Calculated properties

rev-vdW-DF2 run on C3H3P7S3 (P-1) finished: volume = 16.7 Å3/atom
DFT (r2SCAN) run on stannite CdCu2GeSe4 (I-42m) finished: unit-cell edge length a = 5.777 Å, c = 11.09 Å, mass density = 5.638 g cm⁻³, nearest-neighbor distance averaged over all atoms = 2.440 Å, min. Cu–1NN distance = 2.411 Å, longest Cu–X distance (X = first-shell neighbor) = 2.411 Å [experimental value: a = 5.748, c = 11.053 Å (tetragonal stannite, diffraction), density = 5.707 g/cm³ (stannite, 300 K, X-ray)]
DFT (r2SCAN) run on NbLi3S3Se (R3m) finished: volume = 28.3 Å3/atom
DFT (PBEsol) run on Ti-Co-Cu compound Ti2Co3Cu (R-3m) finished: elastic stiffness constant C13 = 122.2 GPa, elastic stiffness constant C33 = 278.2 GPa, elastic stiffness constant C44 = 88.21 GPa, largest on-site spin moment = 0.520 μB, Poisson's ratio from the Hill-averaged bulk and shear moduli = 0.295, polycrystalline longitudinal sound velocity = 6.391 km/s
DFT (LDA) run on Sr-Co-Al compound Sr2CoAl (R3m) finished: average DOS within approximately ±0.2 eV of the Fermi level = 0.870 states/eV per atom, average Fermi velocity = 2.923 10⁵ m/s
r2SCAN+D4 run on C28H30O2S2 (P-1) (remark: doubtful: the cell isn't fully relaxed) finished: volume = 9.4 Å3/atom [experimental value: volume = 9.95 Å³/atom (293 K, diffraction)]
DFT (PBEsol) run on Bi-I, strained +1.5% in shear between [1-100] and [11-20] finished: E_strain = 0.530 meV/atom, shear stress component = 0.344 GPa
rev-vdW-DF2 run on Ti3STe5 (P3m1) finished: volume = 25.4 Å3/atom
DFT (r2SCAN) run on AlPO4 (P6_422), -2% (0001) biaxial strain finished: electron effective mass m* = 0.54 m₀
PET-OMat-S (machine-learned potential) run on yttrium aluminum nitride (Y3AlN) (Pm-3m) finished: VRH shear modulus G = 68.31 GPa, Hill-averaged Young's modulus = 161.4 GPa, elastic stiffness constant C11 = 180.1 GPa, elastic stiffness constant C12 = 36.70 GPa, elastic stiffness constant C44 = 66.14 GPa, Poisson's ratio from the Hill-averaged bulk and shear moduli = 0.182
DFT (PBEsol) run on Hf2Co (I4/mcm) (remark: without LO-TO splitting) finished: highest Γ-point phonon frequency = 227 cm^-1
DFT (r2SCAN) run on zinc nickel sulfide (ZnNi3S4) (P-43m) finished: bulk modulus B = 52 GPa
EAM (force field) run on Cu-Ag compound CuAg5 (Cmmm), +3% (001) biaxial strain finished: volume = 16.4 Å3/atom
AM05 run on hafnium silicide (Hf5Si3) (P6_3/mcm) finished: volume = 18.0 Å3/atom
r2SCAN+D3(BJ) run on C8H12Cl4N4O2V2 (P-1) finished: volume = 12.9 Å3/atom [experimental value: volume = 13.76 Å³/atom (120 K, diffraction)]
DFT (r2SCAN) run on BeHgCuS3 (Imm2) finished: average DOS within approximately ±0.2 eV of the Fermi level = 0.372 states/eV per atom
r2SCAN+D3(BJ) run on Nb2WMoSe8 (Pmm2), +1.5% uniaxial strain along [100] finished: longest Nb–X distance (X = first-shell neighbor) = 2.586 Å, average strain perpendicular to the loading direction = -0.311 %
MS2 run on tantalum niobium tungsten sulfide (TaNb2WS8) (P-6m2) finished: theoretical electronic band gap = 0.00 eV
r2SCAN+SOC run on MnS6F2 (C2/m), -2.4% (010) biaxial strain finished: net spin moment = 0.56 Bohr magnetons per atom
r2SCAN+D3(BJ) run on PtHf3S4Te4 (P2/m), +2% (100) biaxial strain finished: average DOS within approximately ±0.4 eV of the Fermi level = 0.240 states/eV per atom, E_strain = 7.285 meV/atom, average in-plane stress (tensile positive) = 2.146 GPa
PBEsol+DMFT run on Mg-Zr-Mn compound Mg2Zr2Mn (I4/mmm), -3% uniaxial strain parallel to [110] finished: largest lasting magnetic moment of any d shell in the paramagnetic regime = 0.258 μB, instantaneous d-shell moment (maximum over sites) = 1.859 μB, m*/m_band = 1.109
PBEsol+U run on CuCa3N2O (P4/mmm), +3% uniaxial strain parallel to [001] finished: average DOS within approximately ±0.2 eV of the Fermi level = 0.525 states/eV per atom
DFT (r2SCAN) run on Cs2NaYbCl6 (Fm-3m), +2.4% biaxial strain in the (001) plane (remark: doubtful: two programs disagree under PBEsol) finished: E_strain = 4.275 meV/atom
DFT (PBEsol) run on lead mercury telluride (PbHg3Te4) (R3m) finished: hole conductivity effective mass (directional harmonic mean) = 0.462 m₀
r2SCAN+D3(BJ)-ATM run on C6H3F3 (C2/c), at 1 GPa finished: volume = 10.0 Å3/atom [experimental value: C6H3F3 (C2/c) at ambient pressure: volume = 11.65 Å³/atom (233 K, diffraction)]
BEEF-vdW run on Ti-Pd compound Ti3Pd5 (P4/mmm) finished: ΔH_f = -0.56 eV per atom
optB88-vdW run on W2ReS2Se4 (P3m1) finished: average DOS within approximately ±0.2 eV of the Fermi level = 0.251 states/eV per atom
MVS run on magnesium niobium vanadium oxide (MgNbVO6) (Cm) finished: hole conductivity effective mass (directional harmonic mean) = 2.166 m₀
hybrid DFT (HSE06) run on Sr3Tl (P4/mmm) finished: bulk modulus B = 17 GPa
hybrid DFT (HSE06) run on lanthanum silicide (La5Si4) (C2/m) finished: average DOS within approximately ±0.2 eV of the Fermi level = 0.593 states/eV per atom
MACE-MPA-0 (machine-learned potential) run on calcium ruthenium iron phosphide (CaRuFeP2) (I-4m2) finished: elastic stiffness constant C44 = 58.09 GPa, Poisson's ratio from the Hill-averaged bulk and shear moduli = 0.196, polycrystalline longitudinal sound velocity = 5.547 km/s, isotropic aggregate V_S = 3.412 km/s, Debye temperature from elastic constants = 448.0 K
DFT (r2SCAN) run on strontium boride (SrB6) (Pm-3m), -0.75% uniaxial strain parallel to [110] finished: E_strain = 0.454 meV/atom, uniaxial stress (tension positive) = -1.779 GPa